DFT results

According to PBEsol+D3(BJ), LiKSO₄ [I4̄, No. 82] has a V/N of 15.2 A^3/atom. In the lab, LiKSO4 (P63) shows a volume of 14.12 Å³/atom (diffraction).
According to r2SCAN, Co₂CuIn₂ [I4/mmm, No. 139] has a density of states N(E) averaged over approximately EF ± 0.2 eV of 0.631 states/eV per atom, a degree of spin polarisation around EF of -66.57 % and a largest atomic spin magnetic moment of 1.770 μ_B.
According to HSE06, PbB₂S₄ [I422, No. 97] (in the PbB₂Se₄ lattice) (remark: doubtful) has a me* of 0.59 m_0.
At the r2SCAN level, BaAu₃Ge [I4mm, No. 107] shows a cell parameter a of 4.808 Å, a c-axis lattice parameter of 10.14 Å, a crystal density of 11.34 g/cm³ and an average nearest-neighbor distance of 2.736 Å.
At the r2SCAN level, Pb5CdSe3Te3 [P3m1] shows a formation energy from the elements of -0.57 eV/atom.
According to PBEsol, AlB2-type TaB₂ (remark: doubtful) has a Debye temperature derived from elastic moduli of 655.7 K. As measured, it has a Debye temperature of 452 K (calorimetric, low-temperature heat capacity).
At the r2SCAN level, Ti₂Mn₂VFeAl₂ [P4̄m2, No. 115] (remark: doubtful) shows a density of states N(E) averaged over approximately EF ± 0.2 eV of 0.787 states/eV per atom, a degree of spin polarisation around EF of -33.75 % and a largest atomic spin magnetic moment of 3.166 μ_B.
According to HSE06, SnGe₁₂Si [R3m, No. 160] (under 4 GPa) has a calculated energy band gap of 0.38 eV.
According to MACE-MPA-0 (machine-learned potential), UAsTe [P4/nmm, No. 129] (ε_biax = +4.5% in the (001) plane, all other strains zero) (remark: without LO-TO splitting) has a highest phonon wavenumber at q = 0 (without LO–TO splitting) of 144 1/cm.
At the MACE-MPA-0 (machine-learned potential) level, B1 CrC (ε_biax = -3% in the (001) plane, all other strains zero) shows a softest optical mode frequency at q = 0 (negative if unstable) of 271.0 1/cm.
At the r2SCAN level, LiSc₂OsO₆ [P2₁/c, No. 14] ((001)-plane biaxial strain: +0.5%) shows a largest atomic spin magnetic moment of 2.117 μ_B, an energy relative to the unstrained structure of 0.385 meV per atom and a mean in-plane normal stress in the tension-positive convention of 1.258 GPa.
According to optPBE-vdW, FeMg₆Ge₂ [P6̄2m, No. 189] has a magnetic moment of 0.17 Bohr magnetons per atom.
According to r2SCAN+D3(BJ), ThSi2-type YSi2 [I41/amd] (+3.6% biaxial strain in the (001) plane, other dimensions held) has a calculated energy band gap of 0.00 eV. Experiment gives unstrained YSi2 (phase not stated) a band gap of 0 eV (metallic, no gap).
At the r2SCAN+D3(BJ) level, MgGeO₃ [P2₁/m, No. 11] (under 2 GPa) shows a me* of 0.38 m_0.
At the MACE-MPA-0 (machine-learned potential) level, TlMnF3 [Pm-3m] (+1% uniaxial strain along [001]) shows a V/N of 16.2 A^3/atom.
At the PBEsol level, KIn2TiCl6 [R3] (-3% uniaxial strain along [1-100], other dimensions held) shows an average nearest-neighbor distance of 2.576 Å, a minimum distance from In to its nearest neighbors of 3.011 Å and a distance from In to its farthest first-shell neighbor of 3.232 Å.
According to HSE06, BaZnSb₂ [I4/mmm, No. 139] has a density of states N(E) averaged over approximately EF ± 0.2 eV of 0.109 states/eV per atom.
According to r2SCAN, MnRuFeAl [F4̄3m, No. 216] (remark: not the ground state) has a magnetic moment of 1.53 Bohr magnetons per atom.
At the PBEsol level, Sr₂GaO₃Br [P4/nmm, No. 129] (under 9 GPa) shows an orientationally averaged effective hole mass (harmonic average) of 1.452 m_0.
At the LDA level, Cs₂TaI₆ [P3̄m1, No. 164] shows a density of states N(E) averaged over approximately EF ± 0.2 eV of 0.757 states/eV per atom.
At the PBEsol level, KAgPtF6 [P312] (-1% biaxial strain in the (0001) plane) shows a 50th-percentile optical transition energy of 6.970 eV, an energy relative to the unstrained structure of 0.706 meV per atom and a mean in-plane normal stress in the tension-positive convention of -0.580 GPa.
According to PBEsol, YFeB [P4/nmm, No. 129] (under 16 GPa) has a cell parameter a of 3.469 Å, a c-axis lattice parameter of 6.328 Å, a crystal density of 6.785 g/cm³, an average nearest-neighbor distance of 2.243 Å, a minimum distance from B to its nearest neighbors of 2.033 Å and a distance from B to its farthest first-shell neighbor of 2.033 Å.
According to HSE06+D3, C₁₈Br₂F₁₀N₂S₂ [P2₁/c, No. 14] (under 8 GPa) has a V/N of 11.1 A^3/atom. When C18Br2F10N2S2 (P21/c) at ambient pressure is measured, the volume is 14.10 Å³/atom (110 K, diffraction).
According to HSE06, ZnGaSnAs₃ [Imm2, No. 44] has a V/N of 24.7 A^3/atom.
According to TM, CuGeO₃ [R3c, No. 161] has a magnetic moment of 0.20 Bohr magnetons per atom.
At the MS0 level, Zr5Ru4Co [P4/mmm] (remark: doubtful) shows a density of states N(E) averaged over approximately EF ± 0.2 eV of 0.400 states/eV per atom.
According to r2SCAN, La4Ir3Ge [Pmm2] (at 6 GPa) has a distance from Ge to its farthest first-shell neighbor of 2.581 Å and a (V − V0)/V0 of -5.897 %.
At the SOGGA level, Zr₄Ti₄ZnAg₃ [I4mm, No. 107] shows a V/N of 18.2 A^3/atom.
According to SG4, Ba₃Ti₂O₇ [Imm2, No. 44] (ε_biax = -3% in the (010) plane, all other strains zero) has a me* of 0.58 m_0.
According to optB88-vdW, Na3Sr3Sb2Bi [P-62m] has a V/N of 32.2 A^3/atom.
According to HSE06, Ba₂MnMoO₆ [P4/mmm, No. 123] has a density of states N(E) averaged over approximately EF ± 0.2 eV of 0.087 states/eV per atom and a largest atomic spin magnetic moment of 3.845 μ_B. Measurements on Ba2MnMoO6 (cubic rock-salt-ordered double perovskite, Fm-3m) find an ordered moment of 4.04 μB (powder, for Mn, neutron diffraction).
At the LDA level, a 2D form of MgB₁₂ shows a work function of 5.92 eV.